* (100)-oriented ordered InAs0.8Sb0.2 surface [I-4m2, #119], 8.8 Å film: PBEsol ionization potential (IP) 4.7 eV
* GaAl2N3 [P3m1], Mg substituting for Al (site 1 of 4), 25% Mg: PBEsol (remark: doubtful: the moment doesn't fit the electron count, so bands are partly filled on this k-mesh) total spin magnetic moment of the cell 0.884 Bohr magnetons, largest local spin magnetic moment μ_spin 0.302 Bohr magnetons
* tungsten dioxydibromide [Pmma, #51], 2D sheet, 2 layers: rev-vdW-DF2 calculated lowest direct band-gap energy E_dir 0.764 eV
* GeSSe [P-3m1, #164], neutral selenium vacancy, 54-atom cell, from the pure elements: PBE+D3(BJ) E_form 0.5 eV
* Al3B5N8 [Cm, #8], neutral boron vacancy (site 4 of 5), 32-atom cell: PBEsol total spin magnetic moment of the cell 1.063 Bohr magnetons, largest local spin magnetic moment μ_spin 0.233 Bohr magnetons
* Cd2IP [R3m, #160]: PBEsol E_form -0.3 eV atom⁻¹
* Ga2AlP2As [P3m1]: SevenNet-0 (machine-learned potential) C44 27.74 GPa
* ZnO [I4/mmm], under -0.8% of biaxial strain in the (001) plane: vdW-DF-cx calculated widest gap in the density of states around EF 1.125 eV, calculated HOMO-LUMO energy gap ΔEHL 1.125 eV [lab value: unstrained ZnO (P63mc): band gap 3.35 eV (300 K)]
* (001)-oriented CrLi2O3 surface [C2/c, #15], 4.7 Å film: MACE-MPA-0 (machine-learned potential) surface energy σ 1.0 J/m²
* (11-20)-oriented C2MgY2 surface [P-6m2, #187], 7.5 Å film: PET-OMat-S (machine-learned potential) surface energy σ 0.9 J/m²
* InAl2SbAs2 [Imm2], (100) surface, 4.2 Å film: HSE06 ionization potential (IP) 5.6 eV
* α-germanium monosulfide: rev-vdW-DF2 volume 21 A^3/atom [lab value: volume 20.48 Å³/atom (diffraction)]